r2SCAN+rVV10 predicts that Ge3Te2I2 (R-3m) has a mean atomic volume of 30.2 A^3/atom.
r2SCAN+rVV10 predicts that Rb2GeBr6 (Fm-3m) has a mean atomic volume of 31.1 A^3/atom.
r2SCAN+U gives Tl2CuAsO4 (P21) a mean atomic volume of 17.2 A^3/atom.
r²SCAN gives NiAuSn (Pnma) a mean atomic volume of 17.6 A^3/atom.
r²SCAN gives half-Heusler MgNiSb (F-43m) a mean atomic volume of 18.3 A^3/atom.
r2SCAN+rVV10 gives LiSnSe2 (Cm) a mean atomic volume of 25.9 A^3/atom.
r²SCAN predicts that β-lead fluoride has a mean atomic volume of 17.3 A^3/atom. When it is measured, the volume is 17.38 Å³/atom (diffraction).
r²SCAN gives BaRh2 (Fd-3m) a mean atomic volume of 20.2 A^3/atom.